Calculated properties

Within rVV10, GdFe3(BO3)4 (R32) is found to have a lattice parameter along the a axis of 9.665 Å and a unit-cell parameter c of 7.670 Å. Experiment gives it a = 9.52, c = 7.544 Å (trigonal huntite type, single crystal, 293 K, hexagonal setting, single-crystal X-ray diffraction).
Within B3LYP, Ba₆BiB₃S₁₂ (P2₁/c, monoclinic) (remark: it relaxed far from the starting structure) is found to have a lattice parameter along the a axis of 13.307 Å, a unit-cell parameter b of 21.542 Å, a unit-cell parameter c of 8.765 Å and a unit-cell angle β of 102.55 degrees.
delta-TiH₂ was studied in rev-vdW-DF2, where its lattice parameter along the a axis equals 4.404 Å. When it is measured, a = 4.454 Å (high-temperature form, above 37 C).
zircon-type ErPO₄ was studied in PBE0, where its lattice parameter along the a axis equals 6.852 Å and its unit-cell parameter c equals 5.963 Å. Experiment gives it a = 6.863, c = 6.007 Å (zircon).
orthorhombic perovskite LaScO₃ was studied in rev-vdW-DF2, where its lattice parameter along the a axis equals 5.795 Å, its unit-cell parameter b equals 8.084 Å and its unit-cell parameter c equals 5.672 Å. Measurements on it find a = 5.794, b = 8.095, c = 5.678 Å (295 K, on the paper's own axes).
NiAs-type AuSn was studied in rVV10, where its lattice parameter along the a axis equals 4.447 Å and its unit-cell parameter c equals 5.771 Å. In the lab, AuSn (P63/mmc) shows a = 4.328, c = 5.523 Å (hexagonal).
Within vdW-DF-cx, BiCdO₂Cl (P2₁/m, monoclinic) is found to have a lattice parameter along the a axis of 6.036 Å, a unit-cell parameter b of 4.175 Å, a unit-cell parameter c of 7.547 Å and a unit-cell angle β of 100.83 degrees. When it is measured, a = 7.588, b = 4.14, c = 6.059 Å (293 K, powder X-ray diffraction, on the paper's own axes).
rocksalt SmTe (4f electrons in the valence) was studied in r²SCAN0, where its lattice parameter along the a axis equals 6.654 Å. Experiment gives SmTe (Fm-3m) a = 6.595 Å (NaCl type).